DFT results

Q: What does vdW-DF2 give for CsLaS2 (R-3m)?
A: The volume per atom is 34.8 Å³ per atom.

Task: estimate the DFT-PBEsol result for CdPbSe2 (C2/m).
Answer: volume per atom 25.3 Å³ per atom

Task: estimate the PET-MAD-S 1.6 (machine-learned potential) result for In3BAs3Sb (Pm).
Answer: volume per atom 25.7 Å³ per atom

Task: estimate the PET-OMAD-S (machine-learned potential) result for ScNi5 (F-43m) (+0.8% biaxial strain in the (111) plane).
Answer: volume per atom 12.0 Å³ per atom
Measurements on unstrained ScNi5 (P6/mmm) find a volume of 12.34 Å³/atom (diffraction).